compound & space group & observed & functional & remark & result \\
\hline
SnNiLiO$_{4}$ & Imma & - & r²SCANh & the magnetic order is undecided & maximum on-site magnetic moment 0.92 μ_B; magnetization 0.15 T; E(lowest non-FM order) − E(FM) 1 meV per magnetic atom \\
beta-V$_{2}$Cu$_{2}$O$_{7}$ & C2/c & V2Cu2O7 (Fdd2): ordered moment 0.84 μB (for Cu, 5 K, neutron powder diffraction) & r²SCAN+U+rVV10 & - & maximum on-site magnetic moment 0.72 μ_B; magnetization 0.00 T; E(lowest non-FM order) − E(FM) -7 meV per magnetic atom \\
Mn$_{3}$Li$_{4}$Cl$_{10}$ & Cm & - & r²SCAN+U+rVV10 & the magnetic order is undecided & maximum on-site magnetic moment 4.47 μ_B; magnetization 0.08 T; E(lowest non-FM order) − E(FM) -1 meV per magnetic atom \\
Ga$_{3}$Sc$_{4}$Si & Pmm2 & - & r2SCAN & the magnetic order is undecided & maximum on-site magnetic moment 0.07 μ_B; magnetization 0.04 T; magnitude of the spin polarization at the Fermi level 0.00 %; E(lowest non-FM order) − E(FM) 1 meV per magnetic atom \\
BiScCa & I4/mmm & - & r2SCAN & the magnetic order is undecided & maximum on-site magnetic moment 0.54 μ_B; magnetization 0.10 T; magnitude of the spin polarization at the Fermi level 55 %; E(lowest non-FM order) − E(FM) 1 meV per magnetic atom \\
OsNiBa$_{2}$O$_{6}$ & Fm$\bar{3}$m & ordered moment 2.13 μB (for Ni, 5 K, neutron powder diffraction in 45 kOe); OsNiBa2O6 (P-3m1): saturation moment per atom 0.071 μB (powder, 5 K, SQUID isothermal magnetization) & r2SCAN & - & maximum on-site magnetic moment 1.71 μ_B; magnetization 0.36 T; magnitude of the spin polarization at the Fermi level 100 % \\
Cu$_{6}$La$_{5}$ & Cmmm & - & r2SCAN & - & maximum on-site magnetic moment 0.10 μ_B; magnetization 0.05 T; magnitude of the spin polarization at the Fermi level 0.00 %; E(lowest non-FM order) − E(FM) 12 meV per magnetic atom \\
CaNi3Sb2 & C2/m & - & r2SCAN & the magnetic order is undecided & maximum on-site magnetic moment 0.39 μ_B; magnetization 0.00 T; magnitude of the spin polarization at the Fermi level 0.00 %; E(lowest non-FM order) − E(FM) -2 meV per magnetic atom \\
VZn$_{2}$O$_{4}$ & Imma & - & HSE06 & - & maximum on-site magnetic moment 0.78 μ_B; magnetization 0.00 T; E(lowest non-FM order) − E(FM) -7 meV per magnetic atom \\
Al$_{3}$CoLu$_{2}$ & P6$_{3}$/mmc & - & r2SCAN & - & maximum on-site magnetic moment 1.11 μ_B; magnetization 0.00 T; magnitude of the spin polarization at the Fermi level 0.00 %; E(lowest non-FM order) − E(FM) -21 meV per magnetic atom \\
LiWMoO$_{11}$P$_{2}$ & Cm & - & r²SCAN+U & - & maximum on-site magnetic moment 0.42 μ_B; magnetization 0.00 T; E(lowest non-FM order) − E(FM) -2 meV per magnetic atom \\
MnCN2 & R-3m & - & r²SCAN+rVV10 & - & maximum on-site magnetic moment 4.16 μ_B; magnetization 0.00 T; E(lowest non-FM order) − E(FM) -70 meV per magnetic atom \\
Co$_{2}$FeMn & P4/mmm & - & OFR2 & - & maximum on-site magnetic moment 2.94 μ_B; magnetization 2.32 T; magnitude of the spin polarization at the Fermi level 70 %; E(lowest non-FM order) − E(FM) 159 meV per magnetic atom \\
VSe$_{2}$ & P6$_{3}$/mmc & - & r²SCAN+rVV10 & the magnetic order is undecided & maximum on-site magnetic moment 1.19 μ_B; magnetization 0.00 T; magnitude of the spin polarization at the Fermi level 34 %; E(lowest non-FM order) − E(FM) -1 meV per magnetic atom \\
Ti$_{8}$Na$_{3}$O$_{16}$ & Pm & - & r2SCAN & the magnetic order is undecided & maximum on-site magnetic moment 0.31 μ_B; magnetization 0.12 T; magnitude of the spin polarization at the Fermi level 100 %; E(lowest non-FM order) − E(FM) 1 meV per magnetic atom \\
MgBa$_{3}$O & Pm$\bar{3}$m & - & r2SCAN & - & maximum on-site magnetic moment 0.29 μ_B; magnetization 0.00 T; magnitude of the spin polarization at the Fermi level 0.00 %; E(lowest non-FM order) − E(FM) -19 meV per magnetic atom \\
RbK3Os2O6 & P-3 & - & r2SCAN & - & maximum on-site magnetic moment 0.70 μ_B; magnetization 0.00 T; E(lowest non-FM order) − E(FM) -1 meV per magnetic atom \\
CrO$_{2}$ & Pnma & CrO2 (P42/mnm): saturation magnetisation 0.628 T (approximate, magnetic recording material) & r2SCAN & - & maximum on-site magnetic moment 1.80 μ_B; magnetization 0.75 T; magnitude of the spin polarization at the Fermi level 100 %; E(lowest non-FM order) − E(FM) 54 meV per magnetic atom \\
GaCu$_{2}$Fe$_{2}$ & R$\bar{3}$m & - & r2SCAN & - & maximum on-site magnetic moment 2.79 μ_B; magnetization 1.04 T; magnitude of the spin polarization at the Fermi level 1 %; E(lowest non-FM order) − E(FM) 13 meV per magnetic atom \\
cubic Laves phase Rh$_{2}$Gd & - & net moment 2.33 μB/atom (roughly, by magnetic measurements) & r2SCAN & - & maximum on-site magnetic moment 7.13 μ_B; magnetization 1.54 T; magnitude of the spin polarization at the Fermi level 5 %; E(lowest non-FM order) − E(FM) 17 meV per magnetic atom \\
AlGd$_{3}$ & Pm$\bar{3}$m & - & r2SCAN & - & maximum on-site magnetic moment 7.51 μ_B; magnetization 2.43 T; magnitude of the spin polarization at the Fermi level 33 %; E(lowest non-FM order) − E(FM) 25 meV per magnetic atom \\
GdTlK$_{2}$I$_{6}$ & C2 & - & r2SCAN & the magnetic order is undecided & maximum on-site magnetic moment 7.01 μ_B; magnetization 0.17 T; E(lowest non-FM order) − E(FM) 0.0 meV per magnetic atom \\
GaCr$_{3}$C$_{2}$ & P6$_{3}$/mmc & - & r2SCAN & - & maximum on-site magnetic moment 1.85 μ_B; magnetization 0.41 T; magnitude of the spin polarization at the Fermi level 13 %; E(lowest non-FM order) − E(FM) -36 meV per magnetic atom \\
Tl16Hg7NbTe16 & P1 & - & r²SCAN+rVV10 & - & maximum on-site magnetic moment 0.60 μ_B; magnetization 0.00 T; E(lowest non-FM order) − E(FM) -4 meV per magnetic atom \\